Simulation summary

We ran DFT (r2SCAN) on LaAl2 [P6/mmm] and found that its current spin polarization P (majority minus minority) is 0.00 %, its minimum plasma frequency over all directions is 2.98 eV, its ħω_p (largest principal component) is 4.10 eV, its resistivity–mean free path product is 18.6 10⁻¹⁶ Ω m², its ρ_0λ along the optimal transport axis is 16.2 10⁻¹⁶ Ω m² and its resistivity times electron mean free path along the axis where the product is largest is 26.1 10⁻¹⁶ Ω m². We ran DFT (r2SCAN) on GaSiAsO6 [P312] and found that its shear modulus is 136 GPa and its Young's modulus (Y) is 342 GPa. When LiSc2C [P3m1] is calculated with DFT (r2SCAN), the volume is 19.5 Å^3/atom. When Zr4C2ON [R-3m] is calculated with DFT (r2SCAN), the bulk modulus B_0 is 227 GPa. We ran DFT (r2SCAN) on Rb4Sc14Se14S7 [C2/m] and found that its shear modulus is 26 GPa and its Young's modulus (Y) is 64 GPa. When HfMo2 [Fd-3m] is calculated with DFT (r2SCAN), the calculated density is 11.43 g/cm^3, the energy relative to competing phases is -117 meV atom⁻¹, the atomization energy per atom is 6.04 eV atom⁻¹ and the total DOS at the Fermi energy is 0.47 per eV per atom. Experiment gives HfMo2 (phase not stated) a density of 11.5 g/cm³ (approximate). We ran r2SCAN+rVV10 on Sr(NO3)2 [P2_1/m] (no spin) and found that its volume is 13.3 Å^3/atom. In experiments on Sr(NO3)2 (Pa-3), the volume is 13.09 Å³/atom (diffraction). We ran hybrid DFT (HSE06) on theta-Al2O3 [C2/m] and found that its calculated bandgap is 6.57 eV. When it is measured, the band gap is 7.4 eV (θ). When NaBaV3O9 [P-6c2] is calculated with DFT (r2SCAN), the volume is 16.9 Å^3/atom. We ran DFT (r2SCAN) on Ti30WMo6N39 [P1] and found that its bulk modulus B_0 is 290 GPa. When a (31-1)-oriented Ti5Fe2Ru8Sn2Si3 surface [C2/m] (no spin) is calculated with r2SCAN+rVV10, the surface energy γ is 2.98 J/m^2. When Ta7Te4Se9 [P1] is calculated with r2SCAN+rVV10 (remark: the magnetic order is undecided), the largest atomic magnetic moment is 0.08 μ_B, the volume magnetization μ_0M is 0.00 T, the magnitude of the spin polarisation of the Fermi-level density of states is 23 % and the ferromagnetic stabilization energy relative to the lowest competing magnetic order is 0.0 meV per magnetic atom.